Computed values

[revPBE] hexagonal TiCsBr3 (P6_3/mmc), +1% strain applied along the [1-100] axis: net magnetization = 0.30 μB per atom
[HSE06] NiCoO4, 2D sheet, +1% uniaxial strain along the shortest lattice vector: max. atomic spin moment m_s = 1.022 Bohr magnetons
[r²SCAN] monoclinic SnSi3O8 (P2/m), Pm ordered phase: cell volume per atom = 8.8 Å³ per atom
[PBE] KBiHf2O6 (P4/mmm): electron effective mass = 0.45 m_e
[PBE] cubic SnNi2Cu (Fm-3m): cell volume per atom = 13.4 Å³ per atom [experiment: volume 13.05 Å³/atom (diffraction)]
[WC] WVSe4, 2D sheet, in the unit cell of NbWSe4: work function φ = 5.43 eV
[r²SCAN] monoclinic ZrSiO4 (zirconium orthosilicate) (P2_1/c) (remark: doubtful): direction-averaged hole mass m_h (harmonic mean) = 2.249 m_e
[HSE06] tetragonal TiZrBa2O6 (P4/mmm), +2.4% biaxial strain in (001), no Poisson relaxation: calculated band gap = 3.57 eV [experiment: unstrained TiZrBa2O6 (alloy, Pm-3m): band gap 3.3 eV (diffuse reflectance)]
[PBE+rVV10L] Bi (Fm-3m): D(E_F) = 0.710 states/eV per atom, average electron speed at the Fermi level = 12.54 10⁵ m/s
[EAM (force field)] tetragonal AlMg (P4/mmm): cell volume per atom = 18.9 Å³ per atom
[PBEsol] monoclinic Ag5In3O4 (C2/m): Ag-site bond length averaged over the 2 nearest neighbours = 2.503 Å
[PET-OMAD-S (machine-learned potential)] Al4P2AsSb (Pmm2) (remark: without LO-TO splitting): highest Γ-point phonon frequency = 398 cm-1
[PBEsol] monoclinic MoWSi4 (C2/m): cell volume per atom = 13.3 Å³ per atom
[PBEsol] cubic FeAl2O4 (iron(II) aluminate) (Fd-3m): max. atomic spin moment m_s = 3.450 Bohr magnetons
[SevenNet-0 (machine-learned potential)] SnHfSi2S8 (Pmmm): cell volume per atom = 21.0 Å³ per atom
[PBE+D3(BJ)] GaS (gallium monosulfide), 2D sheet, +1% in-plane uniaxial strain perpendicular to the shortest lattice vector (remark: without LO-TO splitting): highest Γ-point phonon frequency = 355 cm-1
[PBE0] trigonal Al3NP2 (P3m1): calculated E_g (direct) = 1.627 eV
[rVV10] trigonal Mo2S2SeTe (P3m1) (remark: without LO-TO splitting): highest Γ-point phonon frequency = 407 cm-1
[rSCAN] NaCrO2 (C2/m): direction-averaged hole mass m_h (harmonic mean) = 2.454 m_e, max. atomic spin moment m_s = 2.811 Bohr magnetons
[PBEsol] antifluorite dipotassium selenide, (001) biaxial strain, ε = +1.5%: calculated E_g (direct) = 2.181 eV
[HSE06@PBE] CsAlO2 (Fd-3m): calculated band gap = 5.96 eV
[PBE+D3(BJ)] monoclinic W4Se7S (Cm), shear strain of +2.25% between the [001] and [010] directions: direction-averaged hole mass m_h (harmonic mean) = 0.824 m_e, E_strained − E_unstrained = 2.595 meV per atom, τ = 1.889 GPa
[PBEsol] tetragonal Ga4PSb3 (P-4m2), in the unit cell of In4PSb3 (remark: without LO-TO splitting): highest Γ-point phonon frequency = 244 cm-1
[PBE] HfZrSi2O8 (I-4m2): lattice parameter a = 6.666 Å, lattice constant c = 6.030 Å, density = 5.625 g/cm³, average nearest-neighbor distance ⟨d_NN⟩ = 1.730 Å, shortest center-to-vertex distance in the O coordination polyhedron = 1.647 Å, maximum distance from O to its first-shell neighbors = 1.648 Å
[HSE06@PBE] trigonal ZnCd3S3Se (P3m1): calculated band gap = 1.97 eV
[PBE] tetragonal W4TaGeSi9 (I4mm), (001) biaxial strain, ε = -1%: cell volume per atom = 13.8 Å³ per atom
[LDA] tetragonal Pd5CoFe6 (P4/mmm): net magnetization = 1.67 μB per atom
[revTPSS] tetragonal NiPtFeMn (P4mm), -2.4% biaxial strain in (110), no Poisson relaxation: electronic density of states near the Fermi level (within about 0.2 eV) = 0.648 states/eV per atom, average electron speed at the Fermi level = 3.988 10⁵ m/s, spin polarisation in the vicinity of the Fermi level = -38.69 %, max. atomic spin moment m_s = 3.449 Bohr magnetons
[MACE-MPA-0 (machine-learned potential)] hexagonal InSn2N (P6_3/mmc): softest optical mode frequency at q = 0 (negative if unstable) = -190.3 cm-1
[PBE] orthorhombic Ti2CSi (Pmmn): E_form = -0.59 eV atom⁻¹
[PBEsol] monoclinic Nb5W (P2/m): electronic density of states near the Fermi level (within about 0.2 eV) = 1.207 states/eV per atom
[rigid-ion Morse (force field)] rhombohedral Ti2AlCuO6 (R3), -3% strain applied along the [1-100] axis: softest optical mode frequency at q = 0 (negative if unstable) = 113.7 cm-1